DFT results

Task: estimate the the study of a defect in DD-RSH-CAM (with r2SCAN+rVV10's lattice and size correction) result for a chlorine interstitial defect in InAsSe3 in Cmc21.
Answer: DD-RSH-CAM donor ionization energy 0.35 eV, DD-RSH-CAM acceptor transition level of the defect relative to the valence band maximum 0.84 eV and min(ET − EV, EC − ET) for the deepest defect level in DD-RSH-CAM 0.54 eV

Task: estimate the r2SCAN (on a learned potential's structures, which DFT didn't relax again where its forces were small, with any size correction from that potential's own relaxations) result for orthorhombic MoSrO3 (ion: O, by: vacancy, directions: 1).
Answer: migration energy for vacancy-mediated O diffusion along the most favorable pathway 1.63 eV

Q: What does HSE06 give for AlSbI6 in P21/m?
A: The theoretical Eg is 2.26 eV.

Q: What does HSE06 give for Ba5In4Te4S7 in Imm2?
A: The theoretical minimum direct energy gap is 2.04 eV and the theoretical energy gap including spin-orbit interaction is 1.96 eV.
Experiment gives it a band gap of 2.13 eV (optical absorption edge).

Q: What does r2SCAN give for the (100) surface of ZrVW in Imma?
A: The specific surface energy is 2.70 J/m2.

Q: What does optB86b-vdW give for MgIn2GeN4 in Pmn21?
A: The theoretical density is 5.78 g/cm^3 and the decomposition energy (negative if stable) is 18 meV atom⁻¹.

Task: estimate the r2SCAN result for sanmartinite (WZnO4).
Answer: separation between the self-trapped electron level and the bottom of the conduction band 0.68 eV, EST (electron) 0.10 eV and self-trapping energy EST of an electron polaron on a metal or metalloid atom 0.10 eV

Task: estimate the r2SCAN+U result for Co3Cu3Te2O12 in I213.
Answer: V/N 11.0 Å³/atom

Task: estimate the derived from HSE06, and from the study of self-trapping (r2SCAN, with the carrier's self-interaction removed), with any spin-orbit correction result for GaMg2SbN4 in Pmn21.
Answer: theoretical Eg (incl. any SOC shift) − STH level depth 2.11 eV

Task: estimate the r2SCAN result for LiSrYS3 (lithium strontium yttrium sulfide) in C2/m.
Answer: bulk elastic modulus 59 GPa

Task: estimate the r2SCAN result for Ti5Rh6Al intermetallic in Immm (remark: the magnetic order is undecided).
Answer: maximum on-site magnetic moment 0.61 Bohr magnetons, magnetic polarization J 0.00 T, modulus of the electron spin polarization P(EF) 0.00 % and energy by which FM order is favored over the best competing order -4 meV per magnetic atom

Q: What does r2SCAN give for L12 Rh3Ti?
A: The ρ(300 K) for 8 nm × 8 nm wire from r2SCAN is 20.7 micro-ohm cm.

Task: estimate the DFT (r2SCAN) result for pseudobrookite TiFe2O5 (start: r²SCAN).
Answer: r2SCAN mean-field band gap underlying one-shot GW 1.70 eV

Task: estimate the r2SCAN+U result for CoTe2O5 in Pbcn.
Answer: formation energy from the elements -1.21 eV per atom

Task: estimate the r2SCAN result for Y3Fe4Al2 in P-1.
Answer: specific surface energy of the easiest face in its most favourable termination 1.02 J/m2 and WF of the most easily formed facet in its most stable termination 3.08 eV

Q: What does r2SCAN give for LuScIr2 in P4/mmm?
A: The bulk elastic modulus is 170 GPa.

Task: estimate the r2SCAN result for Ca8C (calcium carbide) in Fm-3m.
Answer: maximum on-site magnetic moment 0.09 Bohr magnetons, magnetic polarization J 0.05 T and modulus of the electron spin polarization P(EF) 9 %

Task: estimate the r2SCAN result for Sr2GeO4 in P21/c.
Answer: V/N 14.9 Å³/atom

Task: estimate the r2SCAN result for Tb2NiSi (terbium nickel silicide) in Amm2.
Answer: elastic shear modulus 36 GPa and tensile modulus 94 GPa

Q: What does r2SCAN+rVV10 give for perovskite CrDyO3?
A: The elastic shear modulus is 108 GPa and the tensile modulus is 278 GPa.

Q: What does r2SCAN give for Ca2Cu3 intermetallic in Cmcm?
A: The elastic shear modulus is 21 GPa and the tensile modulus is 55 GPa.

Task: estimate the HSE06 result for Ti7RuV16O32 (titanium ruthenium vanadium oxide) in I222 (remark: the magnetic order is undecided).
Answer: maximum on-site magnetic moment 2.69 Bohr magnetons, magnetic polarization J 0.08 T and energy by which FM order is favored over the best competing order -175 meV per magnetic atom

Task: estimate the r2SCAN result for Hf36MoSn18P17 (hafnium molybdenum tin phosphide) in P-3m1.
Answer: bulk elastic modulus 119 GPa

Task: estimate the r2SCAN+U result for Ti7VF24 (titanium vanadium fluoride) in P-1.
Answer: theoretical Eg 0.63 eV

Q: What does r2SCAN give for Rh3Sn intermetallic in P63/mmc?
A: The total magnetic moment per atom is 0.00 μ_B/atom.

Q: What does r2SCAN give for RuCuGa2 intermetallic in Fm-3m?
A: The elastic shear modulus is 28 GPa and the tensile modulus is 79 GPa.

Task: estimate the r2SCAN result for TiCo4Al3 in I4/mmm.
Answer: elastic shear modulus 123 GPa and tensile modulus 299 GPa

Task: estimate the the study of a defect (r2SCAN+rVV10, against HSE06's band edges) result for a calcium-on-erbium substitution in TlErTe2 (thallium erbium telluride) in R-3m.
Answer: dopant formation energy at mid-gap -0.78 eV

Task: estimate the r2SCAN+rVV10 result for GdCuZn2 intermetallic in Cmcm.
Answer: bulk elastic modulus 90 GPa

Q: What does r2SCAN give for Au9Ge2O11N in P1?
A: The V/N is 15.4 Å³/atom.

Task: estimate the r2SCAN+U result for CoNi15Si8O32 in C2/m.
Answer: theoretical Eg 3.44 eV

Q: What does r2SCAN give for Y6Rh2C (yttrium rhodium carbide) in P21/c?
A: The formation energy from the elements is -0.56 eV per atom.